DFT results

Nd10OSe14 (I41/acd) by r²SCAN -> cell parameter a 15.728 Å, c-axis length 20.807 Å [experiment: a = 15.598, c = 20.629 Å (293 K, diffraction)]
Bi4Ge3O12 (I-43d) by r²SCAN -> static dielectric constant ε0 16 [experiment: static permittivity = 16 (cubic, single crystal, clamped)]